Simulation summary

Formula	Symmetry	System	Functional	Theoretical energy band gap [eV]	experimental value
Ga3AlO6	R3	+1.5% biaxial strain in the (0001) plane	DFT-PBE	2.7	Al0.5Ga1.5O3 (alloy, monoclinic beta, C2/m): band gap 5.15 eV (film, XPS energy loss onset)
WS2	P63/mmc	-	DFT-HSE06	1.4	band gap 1.4 eV (layered van der Waals crystal, 300 K, ionic liquid-gated ambipolar transistor transfer curves)
ordered Ba<sub>0.5</sub>Sr<sub>0.5</sub>ZrO<sub>3</sub>	Amm2	-1% (001) biaxial strain	DFT-PBEsol	3.2	-
BiIO<sub>2</sub>Sr	Cmcm	uniaxial [100] strain of -1%	PBEsol+D3	2.6	-
Ag<sub>6</sub>AsO<sub>8</sub>P	P23	-	DFT (LDA)	0.0	-
ordered Sc<sub>0.5</sub>Al<sub>0.5</sub>N	P3m1	-	DFT-PBE	3.0	-
Mo<sub>6</sub>TaTi	P4/mmm	P = 1.5 GPa	DFT (LDA)	0.0	-
cubic SZn	-	-1.2% (001) biaxial strain	DFT-HSE06	3.5	unstrained SZn (β, F-43m): band gap 3.66 eV
O<sub>2</sub>Ti	P3<sub>2</sub>21	-	HSE03	4.7	O2Ti (anatase, I41/amd): band gap 3.2 eV (bulk)
Be<sub>2</sub>HgS<sub>3</sub>	P6<sub>3</sub>mc	-	HSE06@PBE	2.0	-
ordered NaTa<sub>0.5</sub>Nb<sub>0.5</sub>O<sub>3</sub>	Fm-3m	-	GW (G0W0@PBE)	2.9	-
AlGaO<sub>3</sub>	Cm	uniaxial [001] strain of +0.8%	HSEsol	4.9	AlGaO3 (alloy, R-3c): band gap 6.45 eV (film, XPS energy-loss onset)